According to HSE06 hybrid DFT, PtZnAg2O4 (space group P-31m) has a theoretical least direct gap of 1.42 eV, a theoretical band gap with spin-orbit coupling of 1.02 eV, a density of 8.61 g/cm³ and an energy above competing phases of 39 meV/atom. According to r2SCAN+U, TiV3O8 (space group P1) has a largest atomic moment of 0.81 μB, a magnetisation of 0.25 T and a lead of parallel spins over the best other order of 1 meV per magnetic atom. At the r2SCAN+rVV10 level, NiGeS (space group Pca21) shows a net magnetic moment of 0.00 μB per atom. At the r2SCAN meta-GGA level, LiB12 (space group I-42m) shows a volume of 7.7 Å³ per atom. When Se0.5Te0.5 (alloy, P3121) is measured, the optical gap is 0.75 eV (approximate, nominal composition, optical absorption). According to HSE06 with spin-orbit coupling, TeSe (space group P1) has a theoretical band gap of 1.15 eV. According to r2SCAN meta-GGA, a (10-1)-oriented surface of Zr3HfMg2N6 (space group C2/m) has a work function of 2.11 eV. According to r2SCAN, with independent particles, Al5CuRe8 (space group P4/nmm) has a film's extinction coefficient k at 365 nm of 3.27 and a film's refractive index n at 365 nm of 4.19. As measured, Sr2TiO4 (I4/mmm) has a static permittivity of 42 (polycrystal, microwave dielectric measurement). At the r2SCAN meta-GGA level, Ruddlesden-Popper Sr2TiO4 (space group I4/mmm) shows a static dielectric constant of 59.7. According to r2SCAN meta-GGA, Sn4AlInNa2 (space group P21) has a shear modulus of 23 GPa and a Young's modulus of 57 GPa. According to r2SCAN meta-GGA, LiYMgWN4 (space group Pc) has a formation energy of -1.18 eV per atom. According to r2SCAN meta-GGA, AlSiAsO5 (space group P-1) has a bulk modulus of 69 GPa. According to r2SCAN+U, GaSc2Cu3O6 (space group P63/mcm) has a theoretical least direct gap of 2.65 eV. At the r2SCAN meta-GGA level, Pd3CuZn5 (space group C2/m) (no spin) shows a volume of 13.7 Å³ per atom. According to r2SCAN meta-GGA, GaSbO4 (space group Cmmm) has a shear modulus of 108 GPa and a Young's modulus of 276 GPa. At the Meep, on r2SCAN with the gap of HSE06 level, wurtzite GaN (space group P63mc) shows a wire grid's extinction ratio at 193 nm of 12.2 dB and a wire grid's transmittance at 193 nm of 28 %. At the r2SCAN meta-GGA level, a (31-2)-oriented surface of Y2Ca3C10 (space group C2/m) shows a work function of 2.68 eV. At the r2SCAN meta-GGA level, Zn2Nb5Si (space group I4/mcm) shows a volume of 16.4 Å³ per atom. According to HSE06, of the electrons alone, at long wavelengths, TaHfO3N (space group P21) has a birefringence of 0.106 and a refractive index of 2.345. At the r2SCAN meta-GGA level, PtNiO3 (space group R-3) shows a free path beyond which half of the heat is carried at 300 K by the Boltzmann equation in r2SCAN of 132.3 nm and a share of the heat-carrying phonons' scattering that is by four-phonon collisions at 300 K by the Boltzmann equation in r2SCAN of 4.4 %. According to r2SCAN meta-GGA, α-NaAlO2 (space group R-3m) has a static dielectric constant of 7.9. According to DFT-LDA, La2AgSi3 (space group P-6m2) has a density of 6.06 g/cm³, an energy above competing phases of 80 meV/atom and a states at Fermi level of 0.61 per eV per atom. According to r2SCAN meta-GGA, Sc3O4 (space group Cmmm) has a volume of 12.1 Å³ per atom. According to r2SCAN meta-GGA, a (11-20)-oriented surface of Ta4TiN6 (space group P6322) has a work function of 3.86 eV. According to r2SCAN meta-GGA, Cs2RbCa2Mo2O12As (space group C2/c) has a formation energy of -2.40 eV per atom. According to Boltzmann equation in r2SCAN+rVV10, Be8BaAs2P4 (space group Immm) (remark: without scattering by electrons) has a ratio of the lattice thermal conductivity in r2SCAN with dispersion forces at 300 K in the best direction to that in the worst of 3.9, a lattice thermal conductivity in r2SCAN with dispersion forces at 300 K in the worst direction of 4.21 W/(m K) and a mean lattice thermal conductivity at 300 K by the Boltzmann equation in r2SCAN of 11.01 W/(m K). According to r2SCAN meta-GGA, NiMgPr2O6 (space group P21/c) has a volume of 11.3 Å³ per atom. According to r2SCAN+U, SnTi2Cu3Na6O12 (space group C2/m) has a lowest optical vibration at Γ of 124 cm⁻¹. At the r2SCAN meta-GGA level, BaNi3Ge2 (space group P63/mmc) shows a shear modulus of 28 GPa and a Young's modulus of 77 GPa. According to HSE06 hybrid DFT, InNaSb4 (space group F222) has a theoretical band gap of 1.38 eV. At the HSE06 hybrid DFT level, ZnCdMgAsP (space group P3m1) shows a theoretical least direct gap of 1.22 eV. According to HSE06+D3, RuCO3 (space group R-3c) has a theoretical band gap of 2.95 eV. At the HSEsol level, AgAuICl (space group Cc) shows a volume of 31.0 Å³ per atom.